compound & space group & case & lab value & functional & remark & result \\
\hline
CsBa₃Ni₈Ge₂As₆ & P4/mmm & - & - & DFT (r2SCAN) & - & volume per atom 20.9 Å³ per atom \\
RbCuAu₅ & Pnma & - & - & a learned potential, on a structure that the potential relaxed and DFT didn't & - & volume of the MLFF-optimized structure without DFT optimization 19.37 Å³ per atom; E_f (MLIP energy and geometry, not DFT-relaxed) 0.048 eV atom⁻¹; MLIP energy above competing phases (MLIP-relaxed structure, no DFT relaxation) 148 meV/atom \\
Ba₂CaZrH₂O₄ & P4/mbm & - & - & an estimate of Ce³⁺'s light (PBEsol ΔSCF and a learned potential's force constants) & - & estimated Ce³⁺ Stokes shift 0.53 eV; estimated bandwidth of each component of the Ce³⁺ emission doublet at 300 K 379 meV \\
TiCoGa & P6̄2m & - & - & DFT (r2SCAN) & - & density 7.27 g cm⁻³; E_hull (compound itself excluded from the hull) 47 meV/atom; cohesive energy (E_coh) 4.55 eV atom⁻¹; electronic density of states at the Fermi level N(E_F) 0.51 per eV per atom \\
TiNi₃Cu (0001) & P3̄m1 & slab: large & - & RPBE & - & E_ads(H) from RPBE -0.29 eV; RPBE-calculated adsorption energy E_ads for OH 0.13 eV; E_ads(H) − E_ads(OH) (RPBE) -0.42 eV \\
SrSi₄O₉ & C2/m & - & - & a search for surface states (r²SCAN) & - & theoretical band gap narrowing due to occupied surface states 0.39 eV \\
copper zinc silicon selenide & P4̄2m & - & Cu2ZnSiSe4 (Pmn21): density 5.25 g/cm³ & SCAN & - & density 5.32 g cm⁻³ \\
Ca₃Al₇Si₅ & P31m & - & - & DFT (r2SCAN) & - & magnetic moment per atom 0.00 μB/atom \\
K₂Ni₂C₆O₁₅ & R3̄c & - & - & r²SCAN+U & the magnetic order is undecided & magnetic moment per atom 0.00 μB/atom \\
NaY₂S₃ & P3̄m1 & - & - & DFT (PBEsol) & - & enthalpy of formation -1.98 eV atom⁻¹ \\
Na₂Si₇As₆ & C2/m & - & - & r²SCAN+rVV10 & - & equilibrium crystal shape (ECS) elongation 2.31; flatness of the equilibrium crystal shape 1.93; surface area fraction of the dominant form on the equilibrium crystal shape 54 %; weighted surface energy of the Wulff shape 0.40 J m-2; energy of formation of a 5 nm nanocrystal -0.125 eV atom⁻¹; sphericity of the equilibrium crystal shape 0.70 \\
rutile niobium dioxide (101) & - & - & - & DFT (r2SCAN) & - & γ_surf 1.05 J m-2 \\